With DFT-PBE, we obtain for Al₃Ni (111) in Pm3̄m, no. 221 (8.9 Å film) an avg. NN distance r_NN of 2.610 Å, an extent of the slab's atomic coordinates along the surface normal of 6.814 Å and a shortest nearest-neighbor distance of 2.545 Å.
Calculations on Ge2PBr in Pmn21 with rev-vdW-DF2 yield a volume of 23.4 Å³/atom.
With PBE+D3(BJ), we obtain for the (100) surface of GaAl4Sb5 in Imm2 (4.3 Å film) an E_vac − E_CBM of 3.45 eV.
Calculations on antimony replacing germanium (Sb(Ge)) in ThNi₂Ge₂ in I4/mmm, no. 139 (under +0.75% of biaxial strain in the (001) plane (on the ordered crystal's own axes), 5.56% Sb) with DFT-PBEsol yield a unit-cell parameter a of 4.165 Å, a unit-cell parameter c of 9.602 Å, a ⟨d_NN⟩ (dopant site, 5-fold coordination) of 2.569 Å and a lattice volume change on a per-atom basis of 0.749 %.
With DFT-PBEsol, we obtain for Ni₂Cu₃Al₅ in Cm, no. 8 an E_form of -0.39 eV/atom.
Calculations on PdNiSi₂ (010) in P2₁/m, no. 11 (10.2 Å film) with SevenNet-0 (machine-learned potential) yield a γ_surf of 1.10 J/m².
With WC, we obtain for α-dilithium oxide a calculated bandgap of 4.90 eV. As measured, Li2O (Fm-3m) has a band gap of 8.0 eV (single crystal).
Calculations on indium(II) telluride (010) in C2/m, no. 12 (6.7 Å film) with DFT-PBEsol (remark: doubtful: the gap is so narrow that the bands may be crossed or inverted) yield a calculated bandgap of 0.14 eV. Experimentally, bulk InTe (I4/mcm) has a band gap of 0.22 eV (polycrystal, optical absorption).
With DFT-PBE, we obtain for ordered Hf₀.₂₅Zr₀.₂₅Ti₀.₅N in I4̄m2, no. 119 a unit-cell parameter a of 4.436 Å and a unit-cell parameter c of 8.832 Å.
Calculations on ordered GaP₀.₆As₀.₄ (112̄0) in R3m, no. 160 (5.9 Å film) with DFT-PBE yield a γ_surf of 0.70 J/m².
With r2SCAN+D3(BJ), we obtain for Na₂Be₂O₃ (001) in P2₁/c, no. 14 (7.4 Å film) a γ_surf of 1.18 J/m².
With DFT-PBE, we obtain for ordered In₀.₆Ga₀.₄As (010) in Cm, no. 8 (4.2 Å film) an avg. NN distance r_NN of 2.517 Å, an extent of the slab's atomic coordinates along the surface normal of 3.130 Å and a shortest nearest-neighbor distance of 2.431 Å.
Calculations on ordered Hf₀.₅Zr₀.₅SnSe₄ in C2/m, no. 12 with DFT-PBE yield a mean bond length at the Zr site for 6-fold coordination of 2.719 Å and a mean bond length at the Hf site for 6-fold coordination of 2.696 Å.
With MACE-MPA-0 (machine-learned potential), we obtain for ordered Mg₀.₈Cd₀.₂O in Immm, no. 71 a volume of 10.5 Å³/atom.
Calculations on the (10-10) surface of 4H-ZnS in P63mc (16.7 Å film) with PET-OMAD-S (machine-learned potential) yield a γ_surf of 0.61 J/m².
With RPBE+D3, we obtain for BiSbTe₃ in R3m, no. 160 (remark: doubtful: the gap is so narrow that the bands may be crossed or inverted) a calculated bandgap of 0.11 eV.
Calculations on a sheet of In3AlGa2S3Se3 in Cm (1 layer) with PBE+D3(BJ) yield an energy of cleavage of 0.32 J/m².
Calculations on MoAlB MAB phase with WC yield an electronic DOS in a window of about ±0.2 eV centered on the Fermi energy of 0.227 states/eV per atom.
With DFT-PBE, we obtain for nitrogen replacing oxygen (N(O)) (site 2 of 4) in Ru₃IrO₈ in Pmmm, no. 47 (12.5% N) an electronic DOS in a window of about ±0.4 eV centered on the Fermi energy of 0.599 states/eV per atom.
With DFT-PBEsol, we obtain for aluminum replacing germanium (Al(Ge)) in ordered NiGe₀.₂₅Si₀.₇₅ in R3, no. 146 (1 in 4) a substitution energy E_sub of -1.34 eV.
Calculations on a neutral missing silver atom (v(Ag)) in AgPdAl₂ in Fm3̄m, no. 225 (32-atom cell, from the pure elements) with DFT-PBE (remark: doubtful) yield an E_f of -0.11 eV.
Calculations on a neutral Hf vacancy in anatase HfO2 in I41/amd (30-atom cell, O-rich) with DFT-PBEsol (remark: doubtful) yield an E_f of 7.48 eV.
With DFT-PBEsol, we obtain for phosphorus replacing sulfur (P(S)) in stannic sulfide in I4₁/amd, no. 141 (1 in 16) a total spin moment m_s of the cell of 0.997 Bohr magnetons and a maximum spin magnetic moment on a single atom of 0.245 Bohr magnetons.
Calculations on TiSnGe4Si2O16 in Pmm2 with DFT-r2SCAN yield a hole eff. mass (directional harmonic avg.) of 1.395 m₀ and an E_mix (ref. SnGe₂SiO₈ and TiGe₂SiO₈, both Pmmn) of 2.753 meV atom⁻¹.